Relaxed structures from a DFT study of interstitial Ag in AlSb (F-43m)

They can include metastable forms and reference structures, such as a clean host or a free molecule. Learned potentials proposed many of the starting structures, and made any amorphous part.

A periodic cell (AgAl64Sb64, atomic moments summing to 0.3 μB), relaxed in r2SCAN+rVV10:
129
Lattice="-12.3163 0 12.3163 0 12.3163 12.3163 -12.3163 12.3163 0" pbc="T T T"
Al -6.142 6.143 0.016
Al -9.245 9.244 0.023
Al -12.313 9.234 3.081
Al -6.158 9.229 3.081
Al -9.235 12.313 3.083
Al -12.318 15.388 3.078
Sb -4.614 4.612 4.613
Sb -7.695 7.686 4.62
Sb -10.773 10.771 4.623
Sb -13.853 13.847 4.618
Al -6.142 0.015 6.141
Al -0.016 6.144 6.141
Al -15.372 9.244 6.15
Al -6.156 6.145 6.157
Al -9.235 9.227 6.159
Al -3.079 9.228 6.158
Al -12.312 12.314 6.16
Al -6.157 12.309 6.159
Al -15.392 15.391 6.155
Al -9.243 15.375 6.153
Sb -7.698 4.606 7.697
Sb -10.775 7.686 7.699
Sb -4.619 7.686 7.696
Sb -13.848 10.778 7.702
Sb -7.696 10.767 7.698
Sb -10.777 13.849 7.702
Sb -16.927 13.855 7.697
Sb -13.856 16.927 7.695
Al -9.238 6.145 9.239
Al -12.314 9.229 9.237
Al -6.157 9.227 9.237
Al -0.021 9.247 9.245
Al -15.386 12.321 9.238
Al -9.236 12.308 9.236
Al -3.083 12.314 9.235
Al -18.475 15.386 9.237
Al -12.319 15.39 9.236
Al -6.151 15.375 9.245
Al -15.395 18.466 9.236
Al -9.253 0.014 9.252
Al -15.377 6.144 9.251
Al -18.451 9.266 9.261
Al -9.258 18.461 9.257
Sb -10.781 4.611 10.781
Sb -13.851 7.696 10.782
Sb -7.699 7.687 10.775
Sb -16.912 10.794 10.799
Sb -10.774 10.767 10.775
Sb -4.621 10.773 10.773
Sb -7.702 13.849 10.778
Sb -20.015 13.855 10.785
Sb -13.851 13.855 10.78
Sb -16.935 16.926 10.776
Sb -10.79 16.919 10.79
Sb -13.862 20.009 10.779
Al -12.319 6.154 12.319
Al -15.388 9.233 12.323
Al -9.237 9.228 12.316
Al -3.081 9.235 12.314
Al -18.474 12.321 12.325
Al -12.313 12.311 12.313
Al -6.16 12.314 12.313
Al -21.557 15.39 12.32
Al -15.394 15.392 12.318
Al -9.236 15.39 12.319
Al -3.076 15.386 12.319
Al -18.476 18.466 12.315
Al -12.32 18.474 12.319
Al -12.317 24.627 12.319
Sb -7.702 10.779 13.847
Sb -16.933 20.008 13.849
Sb -13.855 4.611 13.856
Sb -16.928 7.695 13.859
Sb -10.784 7.696 13.853
Sb -20.008 10.778 13.864
Sb -13.859 10.781 13.853
Sb -23.093 13.847 13.859
Sb -4.617 13.847 13.854
Sb -16.934 13.856 13.859
Sb -10.78 13.857 13.851
Sb -20.016 16.928 13.854
Sb -13.857 16.936 13.856
Sb -7.695 16.926 13.855
Sb -10.779 20.006 13.863
Sb -13.855 23.084 13.856
Al -9.254 6.145 15.379
Al -15.392 6.154 15.392
Al -12.328 9.236 15.383
Al -6.15 9.247 15.373
Al -15.398 12.313 15.397
Al -9.238 12.324 15.383
Al -18.476 15.391 15.392
Al -12.319 15.394 15.393
Al -6.155 15.39 15.391
Al -15.395 18.474 15.393
Al -9.235 18.465 15.396
Al -15.393 24.627 15.394
Sb -13.858 7.697 16.927
Sb -16.934 10.768 16.936
Sb -10.805 10.802 16.905
Sb -20.009 13.849 16.934
Sb -13.861 13.857 16.933
Sb -7.697 13.855 16.926
Sb -23.093 16.922 16.935
Sb -16.926 16.922 16.924
Sb -10.776 16.926 16.934
Sb -20.022 20.019 16.886
Sb -13.848 20.006 16.931
Sb -16.93 23.084 16.931
Al -9.27 9.273 18.442
Al -12.328 12.323 18.474
Al -15.393 15.392 18.474
Al -9.237 15.386 18.474
Al -18.459 18.464 18.457
Al -12.314 18.466 18.475
Sb -13.864 10.779 20.009
Sb -16.933 13.851 20.009
Sb -10.785 13.855 20.013
Sb -20.014 16.896 20.015
Sb -13.854 16.926 20.014
Sb -23.142 20.017 20.006
Ag -20.026 20.05 20.01
Sb -16.887 20.016 20.02
Sb -20.016 23.147 20.01
Al -12.32 15.39 21.556
Sb -13.857 13.846 23.093
Sb -16.931 16.922 23.094
Sb -20.008 20.015 23.142
Sb -23.095 23.084 23.098

A periodic cell (AgAl27Sb27, charge +1), relaxed in HSE06:
55
Lattice="9.2372 0 -9.2372 0 9.2372 -9.2372 9.2372 9.2372 0" pbc="T T T"
Sb 10.759 10.744 -16.954
Sb 13.825 13.846 -16.977
Sb 16.925 16.911 -16.947
Sb 10.771 7.679 -13.864
Sb 13.846 10.736 -13.866
Sb 7.684 10.765 -13.868
Sb 10.735 13.844 -13.887
Ag 13.831 13.91 -13.871
Sb 13.845 16.953 -13.867
Sb 16.954 13.847 -13.849
Al 6.214 6.208 -12.262
Al 9.236 9.23 -12.35
Al 12.268 12.263 -12.288
Sb 10.77 4.608 -10.791
Sb 13.845 7.682 -10.79
Sb 16.935 10.749 -10.779
Sb 4.607 10.766 -10.793
Sb 10.745 10.751 -10.769
Sb 7.682 13.838 -10.794
Sb 13.864 13.845 -10.758
Sb 10.766 16.911 -10.788
Sb 7.73 7.734 -10.743
Al 12.329 9.234 -9.258
Al 9.228 6.12 -9.248
Al 6.124 9.231 -9.239
Al 9.225 12.323 -9.248
Al 15.41 12.277 -9.237
Al 12.297 15.389 -9.238
Al 9.226 18.436 -9.249
Sb 10.722 7.738 -7.754
Sb 7.686 4.607 -7.705
Sb 4.612 7.678 -7.704
Sb 7.702 10.752 -7.729
Sb 13.846 10.768 -7.705
Sb 10.771 13.839 -7.704
Al 9.216 3.037 -6.195
Al 6.148 6.14 -6.163
Al 12.236 6.213 -6.238
Al 3.056 9.208 -6.182
Al 15.404 9.228 -6.189
Al 6.185 12.267 -6.205
Al 12.311 12.305 -6.165
Al 9.238 15.389 -6.178
Al 9.216 9.236 -6.148
Sb 4.609 4.606 -4.63
Sb 7.686 7.682 -4.631
Sb 10.771 10.768 -4.631
Al 6.143 3.065 -3.096
Al 3.075 6.14 -3.092
Al 9.218 6.15 -3.081
Al 6.165 9.211 -3.074
Al 12.286 9.228 -3.073
Al 9.239 12.279 -3.067
Al 3.043 3.038 -0.022
Al 6.158 6.15 -0.021

A periodic cell (AgAl27Sb27, charge -1), relaxed in HSE06 with forces of up to 0.11 eV/Å left:
55
Lattice="9.2372 0 -9.2372 0 9.2372 -9.2372 9.2372 9.2372 0" pbc="T T T"
Sb 10.75 10.806 -16.983
Sb 16.894 17.015 -16.985
Sb 13.79 13.876 -16.931
Al 12.267 9.259 -15.426
Al 15.354 12.332 -15.415
Sb 10.696 7.704 -13.949
Sb 7.666 10.81 -13.894
Sb 13.797 10.817 -13.9
Sb 10.742 13.898 -13.895
Sb 13.845 16.963 -13.872
Sb 16.895 13.874 -13.844
Al 12.259 6.229 -12.393
Al 9.222 9.263 -12.376
Al 15.329 9.296 -12.38
Al 12.282 12.347 -12.357
Al 6.138 6.181 -12.315
Al 18.457 12.338 -12.326
Sb 13.701 7.856 -10.947
Sb 10.781 4.655 -10.817
Sb 7.694 7.733 -10.806
Sb 4.612 10.807 -10.798
Sb 10.738 10.824 -10.839
Sb 16.913 10.782 -10.818
Sb 7.695 13.891 -10.844
Sb 13.84 13.871 -10.802
Sb 10.776 16.963 -10.804
Ag 15.189 6.353 -9.415
Al 12.308 3.105 -9.258
Al 3.087 6.18 -9.268
Al 9.236 6.183 -9.269
Al 6.15 9.256 -9.259
Al 12.268 9.299 -9.322
Al 18.459 9.255 -9.266
Al 9.212 12.341 -9.288
Al 15.385 12.323 -9.268
Al 7.411 14.103 -7.979
Sb 7.679 4.649 -7.735
Sb 4.602 7.733 -7.718
Sb 10.781 7.733 -7.74
Sb 7.689 10.784 -7.713
Sb 13.833 10.785 -7.739
Sb 10.792 13.875 -7.749
Al 9.216 3.101 -6.195
Al 6.144 6.184 -6.18
Al 12.292 6.191 -6.17
Al 9.228 9.235 -6.186
Al 15.381 9.261 -6.186
Al 12.325 12.343 -6.198
Al 9.164 15.394 -6.237
Sb 10.759 10.813 -4.659
Sb 4.598 4.656 -4.634
Sb 7.672 7.735 -4.634
Al 6.154 3.11 -3.098
Al 9.229 6.192 -3.109
Al 12.303 9.276 -3.11

A periodic cell (AgAl27Sb27, net moment 1 μB), relaxed in HSE06 with forces of up to 0.13 eV/Å left:
55
Lattice="9.2372 0 -9.2372 0 9.2372 -9.2372 9.2372 9.2372 0" pbc="T T T"
Sb 13.846 13.838 -16.988
Sb 10.766 10.76 -16.947
Sb 16.928 16.917 -16.947
Sb 10.765 7.691 -13.859
Sb 13.848 10.73 -13.871
Sb 7.682 10.765 -13.867
Sb 10.727 13.837 -13.868
Ag 13.841 13.847 -13.879
Sb 16.969 13.835 -13.873
Sb 13.843 16.96 -13.87
Al 9.219 9.225 -12.329
Al 12.287 12.271 -12.307
Al 15.399 15.379 -12.314
Sb 10.765 4.612 -10.786
Sb 7.688 7.693 -10.788
Sb 13.836 7.692 -10.786
Sb 4.61 10.765 -10.791
Sb 10.736 10.751 -10.764
Sb 16.927 10.76 -10.787
Sb 7.682 13.847 -10.792
Sb 10.766 16.918 -10.785
Sb 13.842 13.838 -10.743
Al 9.223 6.146 -9.252
Al 6.151 9.227 -9.255
Al 12.304 9.23 -9.245
Al 9.229 12.317 -9.247
Al 15.397 12.289 -9.234
Al 12.302 15.391 -9.228
Sb 7.69 4.612 -7.71
Sb 4.619 7.693 -7.71
Sb 10.752 7.703 -7.721
Sb 7.716 10.752 -7.733
Sb 13.846 10.763 -7.706
Sb 10.775 13.845 -7.702
Al 9.213 3.051 -6.181
Al 6.15 6.147 -6.168
Al 12.282 6.154 -6.195
Al 3.061 9.208 -6.177
Al 9.233 9.229 -6.166
Al 15.396 9.229 -6.18
Al 6.174 12.266 -6.199
Al 12.313 12.303 -6.164
Al 9.247 15.388 -6.174
Sb 4.609 4.614 -4.63
Sb 7.691 7.689 -4.635
Sb 10.774 10.763 -4.627
Al 6.144 3.069 -3.094
Al 3.069 6.146 -3.09
Al 9.213 6.151 -3.084
Al 6.157 9.207 -3.082
Al 12.299 9.229 -3.078
Al 9.242 12.288 -3.08
Al 3.056 3.051 -0.024
Al 6.153 6.154 -0.028
Al 9.228 9.218 -0.01

A periodic cell (AgAl27Sb27, charge +1), relaxed in DD-RSH-CAM:
55
Lattice="9.2372 0 -9.2372 0 9.2372 -9.2372 9.2372 9.2372 0" pbc="T T T"
Sb 10.759 10.744 -16.954
Sb 13.825 13.846 -16.978
Sb 16.925 16.911 -16.947
Sb 10.772 7.678 -13.864
Sb 13.846 10.736 -13.865
Sb 7.683 10.765 -13.868
Sb 10.734 13.844 -13.886
Ag 13.831 13.908 -13.871
Sb 13.846 16.955 -13.867
Sb 16.955 13.847 -13.849
Al 9.236 9.23 -12.351
Al 6.216 6.211 -12.259
Al 12.264 12.26 -12.284
Sb 10.771 4.608 -10.791
Sb 13.845 7.682 -10.791
Sb 10.742 10.748 -10.767
Sb 16.935 10.749 -10.779
Sb 4.607 10.766 -10.793
Sb 7.681 13.838 -10.795
Sb 13.864 13.845 -10.757
Sb 10.766 16.911 -10.788
Sb 7.733 7.737 -10.741
Al 12.33 9.234 -9.258
Al 9.228 6.119 -9.248
Al 6.122 9.23 -9.239
Al 9.225 12.324 -9.248
Al 15.41 12.277 -9.237
Al 12.297 15.389 -9.238
Al 9.226 18.436 -9.249
Sb 10.719 7.741 -7.757
Sb 7.685 4.607 -7.705
Sb 4.612 7.678 -7.703
Sb 7.705 10.75 -7.732
Sb 13.846 10.768 -7.704
Sb 10.771 13.839 -7.704
Al 9.216 3.037 -6.195
Al 6.148 6.14 -6.163
Al 12.234 6.215 -6.241
Al 3.056 9.209 -6.182
Al 15.404 9.228 -6.189
Al 6.188 12.264 -6.209
Al 12.311 12.305 -6.165
Al 9.238 15.389 -6.178
Al 9.216 9.236 -6.147
Sb 4.609 4.606 -4.63
Sb 7.686 7.682 -4.631
Sb 10.771 10.769 -4.631
Al 6.143 3.065 -3.096
Al 3.075 6.14 -3.092
Al 9.217 6.15 -3.081
Al 6.165 9.211 -3.074
Al 12.286 9.229 -3.073
Al 9.239 12.279 -3.067
Al 3.043 3.038 -0.022
Al 6.157 6.15 -0.021

A periodic cell (AgAl27Sb27, charge -1), relaxed in DD-RSH-CAM with forces of up to 0.13 eV/Å left:
55
Lattice="9.2372 0 -9.2372 0 9.2372 -9.2372 9.2372 9.2372 0" pbc="T T T"
Sb 10.75 10.806 -16.983
Sb 16.897 17.014 -16.983
Sb 13.791 13.871 -16.925
Al 12.267 9.259 -15.426
Al 15.353 12.328 -15.412
Sb 10.696 7.705 -13.949
Sb 7.666 10.81 -13.894
Sb 13.794 10.816 -13.899
Sb 10.742 13.897 -13.895
Sb 13.845 16.963 -13.872
Sb 16.894 13.874 -13.846
Al 12.257 6.229 -12.395
Al 9.222 9.262 -12.376
Al 15.33 9.299 -12.382
Al 12.282 12.347 -12.356
Al 6.138 6.181 -12.315
Al 18.457 12.338 -12.327
Sb 13.694 7.864 -10.955
Sb 10.782 4.655 -10.817
Sb 7.694 7.734 -10.806
Sb 4.612 10.808 -10.798
Sb 10.739 10.823 -10.841
Sb 16.914 10.782 -10.818
Sb 7.701 13.888 -10.842
Sb 13.84 13.871 -10.801
Sb 10.776 16.964 -10.804
Ag 15.183 6.357 -9.42
Al 12.309 3.105 -9.257
Al 3.087 6.18 -9.268
Al 9.236 6.183 -9.269
Al 6.151 9.257 -9.258
Al 12.267 9.301 -9.322
Al 18.46 9.254 -9.266
Al 9.215 12.337 -9.289
Al 15.385 12.322 -9.267
Al 7.411 14.101 -7.978
Sb 7.679 4.649 -7.736
Sb 4.602 7.734 -7.718
Sb 10.781 7.734 -7.739
Sb 7.689 10.787 -7.713
Sb 13.833 10.784 -7.738
Sb 10.789 13.876 -7.749
Al 9.215 3.101 -6.196
Al 6.144 6.184 -6.18
Al 12.292 6.191 -6.168
Al 9.228 9.235 -6.187
Al 15.382 9.261 -6.186
Al 12.324 12.343 -6.199
Al 9.166 15.396 -6.235
Sb 10.759 10.814 -4.659
Sb 4.598 4.656 -4.633
Sb 7.672 7.735 -4.634
Al 6.156 3.111 -3.097
Al 9.23 6.192 -3.109
Al 12.303 9.276 -3.11

A periodic cell (AgAl27Sb27, net moment 1 μB), relaxed in DD-RSH-CAM:
55
Lattice="9.2372 0 -9.2372 0 9.2372 -9.2372 9.2372 9.2372 0" pbc="T T T"
Sb 13.849 13.843 -16.986
Sb 10.764 10.758 -16.949
Sb 16.926 16.917 -16.945
Sb 10.765 7.692 -13.863
Sb 13.847 10.734 -13.867
Sb 7.685 10.765 -13.869
Sb 10.728 13.842 -13.864
Ag 13.841 13.846 -13.878
Sb 16.966 13.838 -13.874
Sb 13.843 16.963 -13.87
Al 6.172 6.156 -12.302
Al 9.223 9.226 -12.333
Al 12.276 12.261 -12.296
Sb 10.767 4.609 -10.788
Sb 7.699 7.7 -10.779
Sb 13.839 7.692 -10.785
Sb 10.734 10.744 -10.759
Sb 4.608 10.765 -10.788
Sb 16.927 10.76 -10.786
Sb 7.686 13.844 -10.79
Sb 10.768 16.917 -10.786
Sb 13.84 13.84 -10.746
Al 9.225 6.137 -9.251
Al 6.145 9.226 -9.253
Al 12.308 9.23 -9.246
Al 9.231 12.311 -9.248
Al 15.394 12.29 -9.238
Al 12.301 15.387 -9.229
Sb 7.688 4.609 -7.709
Sb 4.615 7.692 -7.71
Sb 10.746 7.708 -7.729
Sb 7.725 10.742 -7.743
Sb 13.847 10.764 -7.707
Sb 10.771 13.844 -7.704
Al 9.218 3.053 -6.179
Al 6.149 6.148 -6.168
Al 12.271 6.166 -6.205
Al 3.063 9.212 -6.175
Al 9.232 9.228 -6.164
Al 15.394 9.23 -6.179
Al 6.181 12.257 -6.207
Al 12.311 12.303 -6.166
Al 9.245 15.386 -6.175
Sb 4.609 4.612 -4.629
Sb 7.692 7.691 -4.633
Sb 10.772 10.765 -4.627
Al 6.146 3.067 -3.092
Al 3.069 6.148 -3.091
Al 9.212 6.151 -3.082
Al 6.155 9.209 -3.083
Al 12.299 9.23 -3.08
Al 9.239 12.29 -3.083
Al 3.059 3.053 -0.02
Al 6.155 6.153 -0.028
Al 9.226 9.213 -0.012
